At the rVV10 level, HfZr4S3Se7 in P3m1, trigonal shows a lowest optical phonon at the zone centre (negative if imaginary) of 13.56 cm⁻¹.

At the SG4 level, SrThBr6 in R-3, rhombohedral (keeping the SrThCl6 lattice) (remark: without LO-TO splitting) shows a highest zone-center phonon of 190 cm-1.

According to r2SCAN, Sn2GeSi in R3m, rhombohedral (+3% (0001) biaxial strain) has an energy relative to the unstrained cell of 19.56 meV/atom and a mean in-plane stress, positive in tension of 3.665 GPa.

At the r2SCAN level, SrLaAg2Sb2 in P-3m1, trigonal shows a lowest optical phonon at the zone centre (negative if imaginary) of 57.89 cm⁻¹.

According to WC, rock-salt InP has a density of states within about 0.2 eV of the Fermi level of 0.532 states/eV per atom, a mean Fermi velocity of 7.497 10⁵ m/s, a Drude plasma energy (mean over directions) of 6.768 eV and a resistivity times mean free path, ρλ (mean over directions) of 9.451 10⁻¹⁶ Ω m².

At the r2SCAN level, Hf2Zr3N4 in P-3m1 shows a formation energy of -1.74 eV/atom.

At the r2SCAN level, Cs2AlH5 in P4/mmm, tetragonal shows a computed smallest direct gap of 3.105 eV.

According to HSE06, V2RhC in R-3m has a computed band gap of 0.00 eV.

According to r2SCAN, D019 MoRh3 has a volume of 14.0 Å³/atom. When MoRh3 (P63/mmc) is measured, the volume is 14.02 Å³/atom (diffraction).

At the PET-OMat-S+D3(BJ) (machine-learned potential) level, Mg2ZnCd3S2Se4 in P1, triclinic shows a volume of 25.4 Å³/atom.

According to GLLB-SC, Li2SnO3 in Cmmm, orthorhombic (-1.2% uniaxial deformation along [100]) has a computed smallest direct gap of 5.333 eV.

According to r2SCAN, MoCuNi2 in I4/mmm (on the lattice of MoPtNi2) has a resistivity times mean free path, ρλ (mean over directions) of 16.15 10⁻¹⁶ Ω m², a resistivity times mean free path, ρλ (in the basal plane) of 14.94 10⁻¹⁶ Ω m² and a resistivity times mean free path, ρλ (along c) of 19.30 10⁻¹⁶ Ω m².

At the N12 level, TiMo3 in P4/nmm, tetragonal shows a computed band gap of 0.00 eV.

According to MS-PBEl, WCu4Al in Cmmm has a density of states within about 0.2 eV of the Fermi level of 0.521 states/eV per atom.

According to r2SCAN, Cs4Si2As3P in Cm, monoclinic has an electron effective mass of 0.60 m_e.

At the PBEsol level, B1 ZnO shows a static dielectric constant of 25.6. When ZnO (P63mc) is measured, the static permittivity is 9 (300 K, bulk material).